formula; symmetry; system; theory; remark; result; measured
alpha-Ge3N4; -; (0001) in-plane biaxial strain of -2.4%; DFT-r2SCAN; -; cell volume per atom 12 Å^3/atom; -
L12 Pt3Fe; Pm-3m; -; EAM (force field); "not the ground state; without LO-TO splitting"; maximum zone-center phonon frequency (no LO-TO splitting) 203 cm-1; -
CoNiSi4; R-3m; +1% biaxial strain in the (10-10) plane; DFT (LDA); -; N(E) within ~0.4 eV of EF 0.217 states/eV per atom; -
SnC3; P-4m2, no. 115; -1.6% [001] uniaxial strain; DFT-PBE; -; calculated minimum vertical band gap 0.523 eV; -
Al; R-3m, no. 166; -; DFT (LDA); -; N(E) within ~0.4 eV of EF 0.234 states/eV per atom; -
Co2YLaO6; P-3m1, no. 164; -; DFT-HSE06; not the ground state; max. atomic spin moment ms 1.772 μ_B; -
Cu3TeS3Cl; R3m, no. 160; -; DFT-PBE; -; "unit-cell parameter a 7.438 angstrom; c 10.33 angstrom; theoretical density 4.527 g/cm^3; average nearest-neighbour interatomic distance 2.332 angstrom; min. Cl–1NN distance 2.465 angstrom; longest Cl–X distance (X = first-shell neighbor) 2.465 angstrom"; a = 7.35, c = 10.387 Å (diffraction)
TiBe12; I4/mmm, no. 139; -; PW91; -; N(E) within ~0.4 eV of EF 0.219 states/eV per atom; -